1. MnPd2 in C2/m: WC (remark: not the ground state) cell volume per atom 15 Å³ per atom
2. NiCo2Ga3 in P4/mmm: PBEsol frequency of the lowest Γ-point optical mode (negative values denote imaginary frequencies) 113.5 cm^-1
3. Mg4AlSn in P4/mmm: HSE06 (remark: without LO-TO splitting) top zone-centre optical mode 269 cm^-1
4. Mg2BeHgZn2Te6 in C2: r2SCAN lattice parameter a 6.220 Å, cell parameter along the b axis 18.68 Å, unit cell dimension c 6.227 Å, ρ 5.299 g cm⁻³, mean nearest-neighbor separation 2.619 Å, β (conventional cell) 90.10 deg
5. OsGaIn in I4mm: r2SCAN cell volume per atom 16 Å³ per atom
6. PoTeSe4 in P2/m, shear strain of +3.6% between the [100] and [010] directions: HSE06+D3(BJ) calculated energy band gap 0.6 eV
7. RbK2LaBr6 in R3, on the lattice of RbK2LaI6: r2SCAN frequency of the lowest Γ-point optical mode (negative values denote imaginary frequencies) 19.92 cm^-1, average electronic part of the relative permittivity 2.257, orientationally averaged refractive index in the long-wavelength limit 1.502, Δn (n_e − n_o) -0.005
8. PTe in I4/mmm: HSEsol (remark: without LO-TO splitting) top zone-centre optical mode 408 cm^-1
9. Ba2AlGeP in P21/m: LDA (remark: doubtful: it includes the strain energy of another functional's geometry) formation energy per atom -0.8 eV per atom
10. Hf2CSn in R-3m: vdW-DF2 calculated energy band gap 0.0 eV
11. matlockite-type BaHCl: PBEsol cell volume per atom 22 Å³ per atom [observed: volume 23.32 Å³/atom (diffraction)]
12. CaBiO3 in R3, external pressure of 15 GPa: r2SCAN+D3(BJ)-ATM static k value 15
13. Cu2GaBTe4 in I-4, +1% uniaxial strain along [100], other dimensions held: B3PW91 calculated energy band gap 2.0 eV
14. MnP-type PtGe in Pnma, (100) biaxial strain, ε = +1.5%: SevenNet-0 (machine-learned potential) cell volume per atom 17 Å³ per atom [observed: unstrained PtGe (Pnma): volume 16.14 Å³/atom (diffraction)]
15. SiGe4C in P3m1: GAM formation energy per atom 0.5 eV per atom
16. MgAuCu2 in I-4m2: PBEsol (remark: without LO-TO splitting) top zone-centre optical mode 292 cm^-1